DFT results

r2SCAN+rVV10 predicts that 1T-HfS2 has a volume of 22.2 Å^3/atom.

PBE predicts that rock salt YN (Fm-3m) has a K_0 of 157 GPa.

GFN1-xTB (tight binding) predicts that zinc-blende InAs (F-43m) (-2.4% biaxial strain in the (001) plane, other dimensions held) (remark: without LO-TO splitting) has a highest optical phonon frequency at Γ of 252 1/cm. When unstrained InAs (F-43m) is measured, the highest zone-centre phonon is 215 cm⁻¹ (polycrystal, far-infrared reflectivity).

PBEsol gives a freestanding sheet of HfPtSe10 (in the HfZrSe10 lattice) (remark: doubtful) a work function of 5.11 eV.

r²SCAN gives Pb3S2Se (P-3m1) (remark: doubtful) a harmonic average of the effective mass of holes over crystal directions of 0.130 m_e.

PBEsol gives YInN2 (Pmmn) a ΔE vs. Cmmm order of -18.38 meV per atom.

PBE gives Mn3B (Cmcm) (remark: doubtful) an elastic-constant Debye temperature T_D of 702.1 K.

PBE gives Ta3CoGa2C (Fd-3m) a net magnetic moment μ of 0.00 μB per atom.

PET-OMAD-S (machine-learned potential) predicts that SnSi2 (Fm-3m) has a ΔE (vs. P-3m1 phase) of 542.3 meV per atom.

SevenNet-l3i5+D3(BJ) (machine-learned potential) predicts that RbLiClBr (R3m) has a formation energy of -1.87 eV/atom.

PW91 predicts that NiSb (Cmcm) has a volume of 17.9 Å^3/atom. Measurements on NiSb (P63/mmc) find a volume of 17.22 Å³/atom (diffraction).

PBE gives CaF2 (Fm-3m) (+0.5% biaxial strain in the (001) plane) an energy relative to the unstrained structure of 0.301 meV per atom and an average in-plane stress (σ_xx + σ_yy)/2 (tensile > 0) of 0.860 GPa.

PBEsol predicts that RuNi2Ge6 (P-3m1) (remark: doubtful) has a N(E) within ~0.2 eV of E_F of 0.411 states/eV per atom.

Stillinger-Weber (force field) predicts that Cd4S2SeTe (Cm) ((001) in-plane biaxial strain of -3%, no out-of-plane cell relaxation) has an energy relative to the unstrained structure of 20.84 meV per atom and an average in-plane stress (σ_xx + σ_yy)/2 (tensile > 0) of -4.298 GPa.

LDA gives NbMoReWS8 (Pmm2) a volume of 16.9 Å^3/atom.

Stillinger-Weber (force field) gives Hg2Cd2S3Se (P3m1) a G_H of 29.94 GPa, an aggregate Young's modulus Y (VRH) of 77.19 GPa, an elastic stiffness c11 of 102.9 GPa, an elastic stiffness c12 of 40.83 GPa, an elastic stiffness c13 of 38.02 GPa and an elastic stiffness c33 of 109.0 GPa.

SevenNet-0 (machine-learned potential) predicts that delta′-NbN (P6_3/mmc) has a K_0 of 300 GPa. Experimentally, NbN (hexagonal epsilon-NbN, P63/mmc) has a bulk modulus of 373.3 GPa (ceramic, 300 K, ultrasonic interferometry).

PBE+U predicts that MgNi2Ta2O8 (C2/c) has a formation energy of -2.69 eV/atom.

PBE+D3(BJ) predicts that HfSiO (P4/nmm) has a K_0 of 189 GPa.

PBE predicts that HfTi2NbN4 (Pmm2) (3 GPa) has a lattice parameter a of 3.069 Å, a b lattice parameter of 4.375 Å, a c of 6.174 Å, a volumetric mass density of 8.476 g/cm^3, an average distance from each atom to its closest neighbor of 2.141 Å and a shortest Nb nearest-neighbour distance of 2.178 Å.

PBE+D3(BJ) predicts that ReWS2Se2 (P-6m2) (uniaxially strained by +2% along [1-100]) has an electronic density of states at the Fermi level N(E_F) of 0.483 states/eV per atom, an energy relative to the unstrained structure of 3.643 meV per atom and a uniaxial stress (+ tensile, − compressive) of 3.313 GPa.

PBE+D3(BJ) predicts that SbVSe4 (P-6m2) (under biaxial strain of +1% in the (11-20) plane) has a net magnetic moment μ of 0.15 μB per atom.

rev-vdW-DF2 gives Mo4STe7 (Cm) (+2% biaxial strain in the (001) plane, other dimensions held) a computed bandgap energy of 0.55 eV.

MACE-MPA-0 (machine-learned potential) gives FeCoSi4 (R-3m) ((0001) in-plane biaxial strain of +2.4%, no out-of-plane cell relaxation) an energy relative to the unstrained structure of 16.50 meV per atom and an average in-plane stress (σ_xx + σ_yy)/2 (tensile > 0) of 7.921 GPa.

PBEsol gives AlBN2 (R3m) (under biaxial strain of -1% in the (0001) plane) an electron band mass of 0.42 m_e.

GLLB-SC predicts that a freestanding sheet of ordered In0.5Ga0.5Se (+2% uniaxial strain along the shortest lattice vector) has a computed bandgap energy of 2.63 eV.

PBEsol gives CuAlS2 (I-42d) (in the CuAlSe2 lattice) an average distance from each atom to its closest neighbor of 2.386 Å and a mean distance between the sulfur site and the 4 closest atoms of 2.402 Å.

r²SCAN predicts that Ni (Fm-3m) has a N(E) within ~0.2 eV of E_F of 1.221 states/eV per atom, a Fermi velocity averaged over the Fermi surface of 3.572 10⁵ m/s, a DOS spin polarization near E_F of -76.84 % and a maximum spin magnetic moment on a single atom of 0.822 μB. When it is measured, the ordered moment is 0.6 μB (fcc, for Ni, 0 K, neutron diffraction).

GFN1-xTB (tight binding) predicts that NiSi2 (Fm-3m) (+2.4% biaxial strain in the (001) plane, other dimensions held) has an energy relative to the unstrained structure of 10.01 meV per atom and an average in-plane stress (σ_xx + σ_yy)/2 (tensile > 0) of 4.030 GPa.

CHGNet 0.3.0 (machine-learned potential) gives Sr2Pb2ZrSnTi2O12 (I4mm) (under biaxial strain of -1% in the (110) plane) an energy relative to the unstrained structure of 1.814 meV per atom and an average in-plane stress (σ_xx + σ_yy)/2 (tensile > 0) of -2.188 GPa.

revTPSS gives Pt2Ir2SiGe3 (Pm) (in the Pt2Ni2SiGe3 lattice) a N(E) within ~0.2 eV of E_F of 0.157 states/eV per atom.

RPBE gives HfTi5N6 (C2/m) (under biaxial strain of +1.6% in the (010) plane) a N(E) within ~0.4 eV of E_F of 0.454 states/eV per atom, an energy relative to the unstrained structure of 8.245 meV per atom and an average in-plane stress (σ_xx + σ_yy)/2 (tensile > 0) of 7.815 GPa.